First-principles data

[DFT-r2SCAN] GeSiCSn (Pmm2), at 16 GPa: lattice parameter a = 3.114 Å, lattice constant b = 3.838 Å, unit-cell edge length c = 5.310 Å, density = 6.055 g/cc, average nearest-neighbour interatomic distance = 2.039 Å, smallest first-neighbour distance of carbon = 1.847 Å
[DFT-PBE] ordered Cd0.5Zn0.5O (P4/mmm), cell parameters taken from MgZnO2: average nearest-neighbour interatomic distance = 2.145 Å, mean Cd-site bond distance (CN = 6) = 2.148 Å
[DFT (LDA)] PdTa2S5, two-dimensional structure, cell parameters taken from PdTa2Se5: computed smallest valence-to-conduction band gap at the same k-point = 0.210 eV
[DFT-PBE] NaBiZr2O6 (P4mm): density = 5.756 g/cc, average nearest-neighbour interatomic distance = 2.115 Å, lattice parameter a = 5.857 Å, unit-cell edge length c = 4.293 Å, mean first-shell distance ⟨R⟩ for the Zr site = 1.953 Å
[revPBE+D3] BiSb3Te6 (R3m): atomic volume = 34 A^3/atom
[DFT-PBE] CuBiO2 (P3m1): min. optical phonon freq. at Γ (imag. as negative) = -160.8 cm⁻¹
[DFT-PBE] juangodoyite (Na2CuC2O6): atomic volume = 12 A^3/atom; vs experimental value: volume 11.61 Å³/atom (diffraction)
[rSCAN] CaGa (Cmcm): average DOS within approximately ±0.2 eV of the Fermi level = 0.459 states/eV per atom
[DFT-r2SCAN] CaPd2Ge2 (I4/mmm), +1.5% (001) biaxial strain: atomic volume = 19 A^3/atom
[DFT-PBEsol] MnZn3SeTe3 (Amm2), at 4 GPa: atomic volume = 25 A^3/atom
[DFT-PBE] ordered In0.5Al0.5YN2 (P-4m2), uniaxial strain ∥ [100]: -1%: atomic volume = 15 A^3/atom
[PW91] Ta3CN2 (Imm2): average DOS within approximately ±0.4 eV of the Fermi level = 0.233 states/eV per atom
[DFT-PBE] Zr2SnTiO8 (I-42m): lattice parameter a = 5.068 Å, unit-cell edge length c = 10.61 Å, density = 5.815 g/cc, average nearest-neighbour interatomic distance = 1.989 Å
[DFT-PBE] ScInAl2O6 (P-3m1): directionally averaged hole effective mass (harmonic mean) = 1.598 mₑ, Hill shear modulus = 94.21 GPa, Young's modulus E in the Hill approximation = 242.2 GPa, elastic stiffness coefficient c11 = 294.3 GPa, elastic stiffness coefficient c12 = 135.7 GPa
[PBE+D3(BJ)] GaTe (P63/mmc), on the lattice of GaSe: average DOS within approximately ±0.2 eV of the Fermi level = 0.056 states/eV per atom
[SevenNet-0 (machine-learned potential)] NiCdGa4Bi4 (C222), at 4.5 GPa: atomic volume = 23 A^3/atom
[DFT-PBEsol] GeSi6C (Pm), uniaxial strain ∥ [010]: +0.8%: lattice parameter a = 6.049 Å, lattice constant b = 3.653 Å, unit-cell edge length c = 6.367 Å, density = 2.989 g/cc, average nearest-neighbour interatomic distance = 2.148 Å, smallest first-neighbour distance of carbon = 1.933 Å
[DFT-PBE] D022 NbAl3 (I4/mmm) (remark: without LO-TO splitting): maximum zone-center phonon frequency (no LO-TO splitting) = 349 cm⁻¹
[DFT-PBEsol] Cu2CdMnCl6 (R3): atomic volume = 22 A^3/atom
[vdW-DF-cx] Hf4ZrC2N3 (Imm2), +0.5% (001) biaxial strain: computed Eg = 0.0 eV
[DFT (LDA)] PbSiSb2 (R3m): average DOS within approximately ±0.2 eV of the Fermi level = 0.211 states/eV per atom, mean Fermi velocity ⟨vF⟩ = 5.028 10⁵ m/s
[DFT-PBEsol] Hf3ZrCN3 (Pmm2), -2% biaxial strain in the (001) plane: distance from Zr to its farthest first-shell neighbor = 2.307 Å, out-of-plane strain normal to (001) = 1.327 %
[DFT-r2SCAN] TiAg (Pm-3m): computed Eg = 0.0 eV
[PBE+D3(BJ)] wurtzite-derived ZnSiN2: directionally averaged hole effective mass (harmonic mean) = 1.199 mₑ
[DFT-PBEsol] Cu2NbN2Br (P-6m2): atomic volume = 13 A^3/atom
[PET-OMat-S (machine-learned potential)] W2Mo (Fmmm), +3% uniaxial strain along [100], other dimensions held: E(ε) − E(0) = 20.10 meV atom⁻¹, uniaxial stress (tension positive) = 12.94 GPa
[DFT-r2SCAN] LiNbS3 (R3c): directionally averaged hole effective mass (harmonic mean) = 0.798 mₑ
[PBEsol0] InGa5As6 (P3m1), uniaxial strain ∥ [0001]: -2%: computed Eg = 1.6 eV
[GW (G0W0 from PBE)] HfNF (F-43m): computed Eg = 5.3 eV
[DFT (LDA)] ZrSnSSe3 (P3m1), +2% (0001) biaxial strain: computed smallest valence-to-conduction band gap at the same k-point = 0.800 eV
[PBE0@PBE] ordered Mg0.5Zn0.5O (P3m1), -3% biaxial (10-10) strain at constant perpendicular cell length: computed smallest valence-to-conduction band gap at the same k-point = 5.309 eV; vs experimental value: Mg0.5Zn0.5O (alloy, P63mc): band gap 4.5 eV (film)
[MACE-MPA-0 (machine-learned potential)] SrSnNbTiO6 (F-43m): E_f = -2.6 eV/atom